Calculated properties

At the DFT-PBE level, Sc2GaN3 (Immm) shows a bulk modulus B_0 of 196 GPa.
According to DFT-PBE, tetragonal K₂ClBr (#123) has a min. optical phonon freq. at Γ (imag. as negative) of 49.42 1/cm, an ε_∞ (isotropic average) of 2.397, an isotropically averaged refractive index n(λ → ∞) of 1.548 and an optical anisotropy Δn (n_e − n_o) of -0.003.
According to optB88-vdW, WMoSeTe3 (Pm) has a computed band-gap energy of 0.0 eV.
According to DFT-PBE, tetragonal SrAl₂TiO₆ (#121) has a volume of 10 Å³/atom.
At the PET-OMAD-S (machine-learned potential) level, ScGa2AlN4 (P3m1) shows a Hill shear modulus of 78.26 GPa, a Hill Young's modulus E_H of 203.9 GPa, a single-crystal elastic constant C11 of 291.6 GPa, a single-crystal elastic constant C12 of 121.5 GPa, a single-crystal elastic constant C13 of 105.4 GPa and a single-crystal elastic constant C33 of 302.3 GPa.
According to DFT-PBE, rhombohedral AlBN₂ (#160) (+1% biaxial strain in the (0001) plane) has a min. optical phonon freq. at Γ (imag. as negative) of 303.8 1/cm.
According to DFT-r2SCAN, Ti8Mo4CN3 (P-3m1) (at 12 GPa) has a volume of 12 Å³/atom.
At the Stillinger-Weber (force field) level, Cd5HgS5Se (P3m1) shows a min. optical phonon freq. at Γ (imag. as negative) of 37.26 1/cm.
At the DFT-PBEsol level, a nanosheet of WTaS₂Te₂ shows a min. optical phonon freq. at Γ (imag. as negative) of 76.76 1/cm.
According to PET-OMat-S (machine-learned potential), tetragonal PbZrO₂Se (#123) (at 5 GPa) (remark: without LO-TO splitting) has a highest optical phonon frequency at Γ of 430 1/cm.
According to DFT-r2SCAN, Sr2MnAlO5 (Ima2) has a largest single-site spin moment (m_max) of 3.660 Bohr magnetons.
At the DFT-PBEsol level, trigonal KZnLuH₆ (#156) (remark: without LO-TO splitting) shows a highest optical phonon frequency at Γ of 1442 1/cm.
At the PW91 level, GeO2 (Fm-3m) (remark: doubtful: it includes the strain energy of another functional's geometry) shows an energy relative to the Fd3̄m phase of 469.0 meV/atom.
According to SevenNet-l3i5+D3(BJ) (machine-learned potential), hexagonal InCuGa₂O₄ (#187) (+1.12% shear strain between [0001] and [11-20]) has an elastic strain energy of 0.096 meV/atom and a shear stress of 0.229 GPa.
At the DFT (LDA) level, trigonal ZrTaS₃Te (#156) shows a computed band-gap energy of 0.0 eV.
At the DFT-PBE level, orthorhombic Cs₂TaNbO₆ (#25) (remark: doubtful) shows a harmonic average of the effective mass of holes over crystal directions of 1.669 m₀.
At the RPBE level, trigonal InGaAl₄Sb₆ (#156) (remark: doubtful: the gap is so narrow that the bands may be inverted) shows a CBM effective mass of 0.04 m₀.
According to DFT-PBE, hexagonal HfTiN₂ (#187) (-3% biaxial strain in the (11-20) plane, other dimensions held) (remark: doubtful) has an average Fermi velocity of 4.549 10⁵ m/s.
At the HSE03 level, orthorhombic BaTiS₃ (#38) (remark: doubtful: the step to a band edge, which was taken from another method's bands, may not hold here) shows a computed smallest direct gap of 0.988 eV. When BaTiS3 (hexagonal room-temperature phase, P63cm) is measured, the band gap is 0.3 eV (300 K, scanning tunnelling spectroscopy).
At the DFT-PBEsol level, rhombohedral SnSi₇ (#146) (at 3 GPa) shows a volume of 19 Å³/atom.
At the DFT-r2SCAN level, trigonal GeSi₁₁ (#156) shows a harmonic average of the effective mass of holes over crystal directions of 0.246 m₀.
According to DFT-PBEsol, monoclinic GeZrO₄ (#14) has a CBM effective mass of 0.49 m₀.
At the PET-OMat-S+D3(BJ) (machine-learned potential) level, hexagonal CdSe (-0.5% uniaxial strain along [0001]) shows a min. optical phonon freq. at Γ (imag. as negative) of 31.20 1/cm.
At the PET-OMat-S (machine-learned potential) level, monoclinic CdPbSSe (#8) shows a volume of 30 Å³/atom.
According to PBE+D3(BJ), MoVS3Te (P3m1) has a cell length a of 3.240 Å, a lattice constant c of 12.06 Å, a ρ of 5.615 g/cm3 and an average nearest-neighbor distance of 2.431 Å.
According to rVV10, rhombohedral C (#166) (+1% uniaxial strain along [11-20]) has a computed band-gap energy of 0.0 eV. As measured, unstrained C (adamantine) has a band gap of 5.6 eV (300 K).
According to DFT-PBEsol, trigonal InGaAs₂ (#156) has a volume of 26 Å³/atom.
At the DFT-PBEsol level, a nanosheet of InGaSe₂ (+2% biaxial strain in its plane) shows a VBM depth below vacuum of 5.8 eV.
At the PET-OMat-S (machine-learned potential) level, tetragonal MnFeCo₂Ni₄ (#115) shows a single-crystal elastic constant C44 of 136.8 GPa.
At the DFT-PBEsol level, cubic Cu₄ICl₃ (#215) (-3% biaxial strain in the (111) plane) shows a volume of 20 Å³/atom.
At the DFT-r2SCAN level, Cs2BiAsO4 (C2) (on the lattice of Cs2BiSbO4) shows a CBM effective mass of 0.92 m₀.
At the DFT-PBE level, Fe6PtGe (P4/mmm) (-1.6% uniaxial strain along [001]) shows a computed band-gap energy of 0.0 eV.